Simulation summary

Formula; Symmetry; Case; Theory; Remark; Result; expt.
lithium tantalum niobium oxide Li2TaNbO6; R3; neutral Nb-on-Li antisite defect (Nb(Li)) (site 2 of 2), 40 atoms per supercell; DFT-PBEsol; -; "mean outward relaxation of the nearest neighbours around the defect -0.008 Å; maximum atomic displacement in the host lattice 0.217 Å"; -
hexagonal Gd2O2S; P-3m1; -; DFT-PBE; -; highest spin magnetic moment among all atomic sites 6.772 μ_B; ordered moment = 6.78 μB (powder, for Gd, 1.8 K, magnetisation plateau above 12 T)
GeBi2Te4; R3m; free-standing 2D crystal, 1-layer slab; DFT (LDA); doubtful; ionization energy 4.83 eV; -
lanthanum yttrium aluminum oxide LaYAl2O6; R32; -; DFT-PBEsol; -; E_f -3.40 eV per atom; -
rubidium thallium chloride RbTlCl3; Fm-3m; -; HSE06@PBE; -; calculated VBM–CBM gap 1.52 eV; -
A-type Y2O3; P-3m1; (0001) surface plane, 17.4-Å-thick slab; HSEsol; -; electron affinity 1.79 eV; Y2O3 (Ia-3): electron affinity = 1.84 eV
LiAuAsCl; Pmmn; (010) surface plane, 14.3-Å-thick slab; DFT-PBEsol; -; γ_surf 0.46 J/m2; -
Pd2TeSe2S; -; free-standing 2D crystal; DFT-PBEsol; doubtful: it includes the strain energy of another functional's geometry; E_f -0.19 eV per atom; -
magnesium lead oxide MgPbO2; P4mm; -; MACE-MPA-0+D3(BJ) (machine-learned potential); -; E_f -1.81 eV per atom; -
In2SeS; P-3m1; free-standing 2D crystal, 2L; HSE06@PBE; -; calculated direct gap Eg,dir 1.901 eV; -
indium aluminum nitride InAl2N3; P3m1; (11-20) surface plane, 9.8-Å-thick slab; PBE0@PBE; -; ionization energy 6.39 eV; -
WSeTe; Imm2; free-standing 2D crystal, 1-layer slab; r²SCAN+rVV10; -; ionization energy 5.00 eV; -
CuPt-ordered Ga2PAs; -; (11-20) surface plane, 3.9-Å-thick slab; PW91; -; ionization energy 5.32 eV; -
alpha-quartz SiO2; -; N at the O position (N(O)), 1-in-18 replacement; mBJ; doubtful; calculated largest energy gap near the Fermi level 4.715 eV; undoped SiO2 (quartz, P3121): band gap = 9.0 eV (approximate)
magnesium cadmium oxide MgCd3O4; Amm2; (010) surface plane, 12.9-Å-thick slab; DFT (r2SCAN); -; "⟨dNN⟩ 2.057 Å; slab thickness between the outermost nuclei 11.58 Å; minimum interatomic distance 1.948 Å"; -
In2PN; P-4m2; -; DFT-PBE; -; mean atomic volume 20.8 Å³/atom; -
fluorite-type AuGa2; -; -; DFT-PBE; -; "density of states N(E) averaged over approximately EF ± 0.2 eV 0.325 states/eV per atom; mean Fermi velocity ⟨vF⟩ 11.32 10⁵ m/s"; -
CdZnSSe; P3m1; neutral Zn vacancy (V(Zn)), 36-atom supercell, -1.5% in-plane biaxial strain, (0001)-oriented in the ordered crystal's frame, pure-element reservoirs; MACE-MPA-0 (machine-learned potential); -; formation energy 2.01 eV; -
Ce-La-Ru compound CeLaRu4; F-43m; Ba at the Ce position (Ba(Ce)), 1-in-4 replacement; LAK; doubtful: it includes the strain energy of another functional's geometry; energy of substitution 2.45 eV; -
In4AlN5; C2/m; -; DFT-PBEsol; -; "lattice parameter along the a axis 10.66 Å; lattice parameter b 3.200 Å; unit-cell edge length c 7.886 Å; density 7.893 g/cm3; ⟨dNN⟩ 2.203 Å; conventional unit cell angle β 119.5 deg"; -
titanium tantalum silicide TiTaSi4; C2; Zr at the Ti position (Zr(Ti)), 1-in-5 replacement; DFT-PBEsol; -; density of states N(E) averaged over approximately EF ± 0.4 eV 0.419 states/eV per atom; -
Au-Cu compound Au2Cu3; C2/m; (001) surface plane, 11.1-Å-thick slab; PW91; -; density of states N(E) averaged over approximately EF ± 0.2 eV 0.291 states/eV per atom; -
Ti2CN; R-3m; -; DFT-PBEsol; -; "density of states N(E) averaged over approximately EF ± 0.2 eV 0.338 states/eV per atom; mean Fermi velocity ⟨vF⟩ 5.901 10⁵ m/s"; -
HfZrSi2; P21/c; (001) surface, 12.2 Å film; DFT-PBEsol; -; γ_surf 2.39 J/m2; -
cubic perovskite KMnF3; Pm-3m; -; DFT-PBE; not the ground state; highest spin magnetic moment among all atomic sites 4.477 μ_B; ordered moment = 5 μB (perovskite, for Mn)
WMo3Se4Te4; Imm2; -; rVV10; -; "lattice parameter along the a axis 3.474 Å; lattice parameter b 27.67 Å; unit-cell edge length c 6.000 Å"; -
Ag3PS4; Pmn2_1; (100) surface plane, 15.1-Å-thick slab; LAK; -; electron affinity 3.59 eV; -
zirconium titanium oxide ZrTiO4; Pmma; (100) surface plane, 5.8-Å-thick slab; DFT-PBEsol; -; ionization energy 6.45 eV; -
WCoAl; P3112; (0001) surface, 4.3 Å film; DFT (r2SCAN); -; density of states N(E) averaged over approximately EF ± 0.2 eV 0.604 states/eV per atom; -
CuAu-type NaBi; -; neutral O interstitial (O(i)), supercell size: 32 atoms, chemical potential limit: Bi-rich; r²SCAN+D3(BJ); doubtful: it includes the strain energy of another functional's geometry; formation energy -2.31 eV; -
magnesium zinc oxide MgZnO2; P3m1; Cu at the Zn position (Cu(Zn)) (site 1 of 2), 1-in-8 replacement; DFT-PBEsol; -; "lattice parameter along the a axis 3.262 Å; unit-cell edge length c 10.28 Å; doped-site bond distance d_avg, averaged over the 4 nearest neighbours 1.983 Å; relative change in volume per atom -0.181 %"; -
BaSeS3; P21/m; (001) surface, 13.6 Å film; RPBE; doubtful: it includes the strain energy of another functional's geometry; γ_surf 0.01 J/m2; -